[DFT (PBEsol)] ordered W0.8Mo0.2 in R-3m, biaxially strained by -1% in the (0001) plane (remark: without LO-TO splitting): maximum zone-center phonon frequency (no LO-TO splitting) = 239 cm^-1
[hybrid DFT (HSE06)] FINi, 2D sheet: highest spin magnetic moment among all atomic sites = 1.586 Bohr magnetons
[DFT (PBEsol)] FeTe2Zr6 in P-62m, +3% [1-100] uniaxial strain: density of states N(E) averaged over approximately EF ± 0.2 eV = 0.776 states/eV per atom, E_strain = 8.619 meV atom⁻¹
[PET-OMat-S (machine-learned potential)] BiFe2O6Ti in R3 (remark: not the ground state): Voigt–Reuss–Hill shear modulus = 36.71 GPa, isotropic Young's modulus in the Voigt–Reuss–Hill (VRH) scheme = 101.2 GPa, single-crystal elastic constant C11 = 239.1 GPa, single-crystal elastic constant C12 = 131.0 GPa, single-crystal elastic constant C13 = 94.98 GPa, single-crystal elastic constant C33 = 167.0 GPa
[DFT (PBEsol)] CdP2Sn in P-4m2, pressure: 2 GPa: frequency of the lowest Γ-point optical mode (negative values denote imaginary frequencies) = 50.84 cm^-1
[DFT (r2SCAN)] W2GeSiO8 in P3m1 (remark: doubtful): density of states N(E) averaged over approximately EF ± 0.4 eV = 0.241 states/eV per atom
[r2SCAN+rVV10] La2O6RuTi in P4/mmm: density of states N(E) averaged over approximately EF ± 0.2 eV = 0.229 states/eV per atom
[PET-OMat-S+D3(BJ) (machine-learned potential)] ordered W0.5Mo0.5S0.5Se1.5 in P3m1, biaxially strained by +1.5% in the (0001) plane: E_strain = 6.258 meV atom⁻¹, average in-plane normal stress (+ tensile, − compressive) = 3.361 GPa
[PBE+D3(BJ)] ordered GaSe0.5S0.5 in R3m, sheared by +1.12% between the [1-100] and [0001] axes: orientationally averaged effective hole mass (harmonic average) = 0.309 m_0, E_strain = 0.096 meV atom⁻¹, shearing stress (τ) = 0.127 GPa
[DFT (PBE)] RbGaCuN2 in P-4m2, +1% uniaxial strain along [001]: density of states N(E) averaged over approximately EF ± 0.2 eV = 0.791 states/eV per atom, E_strain = 0.815 meV atom⁻¹, longitudinal stress in uniaxial tension (+) or compression (−) = 0.617 GPa
[PBE+SOC] CNRuW in P-6m2: density of states N(E) averaged over approximately EF ± 0.2 eV = 0.668 states/eV per atom
[PBE+D3(BJ)] AgGaSSe in Pm: ΔHf = -0.31 eV/atom
[RPBE] Ba2F2Ni2OS2 in I4/mmm: net magnetic moment μ = 0.24 μB per atom
[rSCAN] WC-type NV: volume per atom = 8.5 Å3/atom [measured: NV (Fm-3m): volume = 8.77 Å³/atom (diffraction)]
[revPBE] Bi2CuNi5 in Amm2: volume per atom = 15.4 Å3/atom
[revTPSS] L12 Fe3Ga: density of states N(E) averaged over approximately EF ± 0.2 eV = 0.435 states/eV per atom, average electron speed at the Fermi level = 2.954 10⁵ m/s, spin polarization near the Fermi level = -34.66 %, highest spin magnetic moment among all atomic sites = 2.352 Bohr magnetons [measured: Fe3Ga (Fm-3m): ordered moment = 2.18 μB (for Fe, 298 K, site D)]
[DFT (PBEsol)] In3AlO6 in R3 (remark: doubtful): orientationally averaged effective hole mass (harmonic average) = 2.478 m_0
[r2SCAN+rVV10] HfTaC2 in P-4m2, +2% biaxial strain in the (100) plane: density of states N(E) averaged over approximately EF ± 0.2 eV = 0.311 states/eV per atom, average electron speed at the Fermi level = 6.268 10⁵ m/s, E_strain = 12.59 meV atom⁻¹, average in-plane normal stress (+ tensile, − compressive) = 6.917 GPa
[PBEsol+D3] Na2O3Si in Cmc21: volume per atom = 12.6 Å3/atom [measured: volume = 12.58 Å³/atom (diffraction)]
[PET-OMat-S (machine-learned potential)] CuSb2Sn in R3m: frequency of the lowest Γ-point optical mode (negative values denote imaginary frequencies) = 33.79 cm^-1
[DFT (PBEsol)] defect chalcopyrite ZnGa2Se4 in I-4: orientationally averaged effective hole mass (harmonic average) = 0.264 m_0
[DFT (PBEsol)] CoNi2RuSi8 in R3m, sheared by +1.5% between the [1-100] and [0001] axes: mean nearest-neighbor separation = 2.309 Å, shortest bond length from Ni to its first coordination sphere = 2.304 Å, longest Ni bond length in the first coordination shell = 2.390 Å
[DFT (PBEsol)] AlF4Tl in I4/mcm, under biaxial strain of +1.5% in the (110) plane, other dimensions fixed: mean nearest-neighbor separation = 1.994 Å, shortest bond length from F to its first coordination sphere = 1.792 Å, longest F bond length in the first coordination shell = 1.851 Å
[DFT-LDA] PtSb2 in Pa-3, on the lattice of AuSb2 (remark: without LO-TO splitting): maximum zone-center phonon frequency (no LO-TO splitting) = 171 cm^-1 [measured: unstrained PtSb2 (Pa-3): highest zone-centre phonon = 202 cm⁻¹ (single crystal, 295 K, far-infrared reflectivity)]
[DFT (r2SCAN)] L12 FeNi3 in Pm-3m: volume per atom = 10.8 Å3/atom [measured: volume = 11.14 Å³/atom (diffraction)]
[DFT (PBEsol)] GeHf3O8 in P3: volume per atom = 26.6 Å3/atom
[rSCAN] O6SnSr2Ti in Pmm2 (remark: doubtful: it includes the strain energy of another functional's geometry): ΔHf = -2.99 eV/atom
[PW91] C2PtRb2 in P-3m1 (remark: doubtful): orientationally averaged effective hole mass (harmonic average) = 0.488 m_0
[SevenNet-0 (machine-learned potential)] Ge2NiPt3Si2 in Pm: Voigt–Reuss–Hill shear modulus = 30.44 GPa, isotropic Young's modulus in the Voigt–Reuss–Hill (VRH) scheme = 85.75 GPa
[GW (G0W0 from PBE)] cubic O3SrTi: calculated minimum vertical band gap = 3.664 eV [measured: smallest direct gap = 3.77 eV (cubic perovskite, single crystal, 300 K, spectroscopic ellipsometry)]
[SevenNet-0 (machine-learned potential)] RuIrPtNi in Pmmm: K0 = 282 GPa
[DFT (PBE)] GeHfN8Si4 in I-4, under biaxial strain of -4.5% in the (001) plane, other dimensions fixed: E_strain = 74.19 meV atom⁻¹, average in-plane normal stress (+ tensile, − compressive) = -25.57 GPa